DFT results

DFT (PBEsol) run on Al3Ga3P2As3Sb [Cm] finished: hole effective mass m_h* harmonically averaged over directions = 0.217 m0, alloy formation enthalpy from the Cm parent compounds Ga6P2As3Sb and Al6P2As3Sb = -1.319 meV/atom
MACE-MPA-0+D3(BJ) (machine-learned potential) run on thortveitite (Sc2Si2O7) finished: volume = 11.7 Å³/atom; vs expt.: volume 11.47 Å³/atom (diffraction)